Simulation summary

[HSE] Nb2Rh (Fmmm): density of electronic states g(E) within roughly 0.2 eV on either side of the Fermi level = 0.798 states/eV per atom, average v_F = 5.146 10⁵ m/s, G_H = 46.83 GPa, E_Hill = 131.0 GPa, isotropic Poisson ratio (VRH) = 0.398, isotropic aggregate V_P = 5.322 km/s
[GGA-PBEsol] Rb2LiCdF6 (Fm-3m), +1% biaxial strain in the (001) plane: density of electronic states g(E) within roughly 0.2 eV on either side of the Fermi level = 0.746 states/eV per atom, total energy per atom referenced to zero strain = 0.330 meV per atom, average in-plane stress (tensile positive) = 0.615 GPa
[r2SCAN+SOC] Ti3HfO (Pm-3m): density of electronic states g(E) within roughly 0.2 eV on either side of the Fermi level = 0.673 states/eV per atom
[OFR2] Ta2TiSi2C5 (P3m1): density of electronic states g(E) within roughly 0.2 eV on either side of the Fermi level = 0.326 states/eV per atom
[GGA-PBEsol] Hf2PdAs4 (P-4m2), +0.75% shear strain between [110] and [001]: density of electronic states g(E) within roughly 0.2 eV on either side of the Fermi level = 0.333 states/eV per atom, total energy per atom referenced to zero strain = 0.205 meV per atom, shear stress = 0.487 GPa
[HSE12s+SOC] TiIr (P4/mmm), +3.6% shear strain between [001] and [100]: density of electronic states g(E) within roughly 0.2 eV on either side of the Fermi level = 0.596 states/eV per atom, average v_F = 5.503 10⁵ m/s, total energy per atom referenced to zero strain = 4.653 meV per atom, shear stress = 2.974 GPa
[LDA] PdF2 (Fm-3m): density of electronic states g(E) within roughly 0.2 eV on either side of the Fermi level = 1.708 states/eV per atom, average v_F = 1.846 10⁵ m/s, relative energy (rutile phase = 0) = 198.0 meV per atom
[GGA-PBEsol] LuCuNiGe2 (I-4m2): density of electronic states g(E) within roughly 0.2 eV on either side of the Fermi level = 0.372 states/eV per atom
[optB88-vdW] Co2NiIrAl4 (Pmm2): density of electronic states g(E) within roughly 0.2 eV on either side of the Fermi level = 0.516 states/eV per atom, degree of spin polarisation around E_F = 7.60 %, maximum site-projected spin moment = 0.393 μB
[WC] PtPd2Au (P4/mmm), +3% biaxial strain in the (001) plane: density of electronic states g(E) within roughly 0.2 eV on either side of the Fermi level = 1.470 states/eV per atom, average v_F = 2.691 10⁵ m/s
[PBEsol+SOC] TiVAs (P-62m): density of electronic states g(E) within roughly 0.2 eV on either side of the Fermi level = 0.816 states/eV per atom, maximum site-projected spin moment = 1.000 μB, highest atom-resolved orbital moment m_L in absolute value = 0.002 μB
[MVS] La2Fe2O3S2 (I4/mmm), spins ferromagnetic: density of electronic states g(E) within roughly 0.2 eV on either side of the Fermi level = 0.256 states/eV per atom, degree of spin polarisation around E_F = -100 %, maximum site-projected spin moment = 3.554 μB; vs measured: La2Fe2O3S2 (anti-Sr2MnO2Mn2Sb2 type, tetragonal, I4/mmm): ordered moment 3.3 μB (for Fe, 1.8 K, neutron powder diffraction)
[HSE] YbGa2Al2 (I4/mmm): density of electronic states g(E) within roughly 0.2 eV on either side of the Fermi level = 0.193 states/eV per atom
[N12] Nb4ZrC4 (I4/m): density of electronic states g(E) within roughly 0.2 eV on either side of the Fermi level = 0.454 states/eV per atom
[r²SCAN] Cu5Zn4In (P4/mmm), +1.6% uniaxial strain along [110]: density of electronic states g(E) within roughly 0.2 eV on either side of the Fermi level = 0.224 states/eV per atom, axial stress under uniaxial loading (tensile positive) = 1.635 GPa
[BEEF-vdW] TaTiNb5Pd (Immm), +2.4% uniaxial strain along [100]: density of electronic states g(E) within roughly 0.2 eV on either side of the Fermi level = 1.392 states/eV per atom, total energy per atom referenced to zero strain = 3.531 meV per atom, axial stress under uniaxial loading (tensile positive) = 2.588 GPa